{"compound": "cadmium metagermanate perovskite", "space_group": "Pnma", "method": "r2SCAN", "mean atomic volume [Å³/atom]": 10.3, "measured": "CdGeO3 (C2/c): volume = 12.98 Å³/atom (diffraction)"}
{"compound": "ScCu2", "space_group": "I4/mmm", "method": "r2SCAN", "shear modulus G [GPa]": 46, "modulus of elasticity [GPa]": 122}
{"compound": "CsFe2Ni4Se2", "space_group": "P4/mmm", "method": "PBE", "mean atomic volume [Å³/atom]": 17.3}
{"compound": "K2Ni3Se4", "space_group": "Fmmm", "system": "spin polarization neglected", "method": "PBE", "mean atomic volume [Å³/atom]": 24.4}